rhombohedral caesium iodate (R3m, #160) was studied in PBEsol, where its cell volume per atom equals 19.7 Å³/atom. When it is measured, the volume is 20.37 Å³/atom (296 K, diffraction).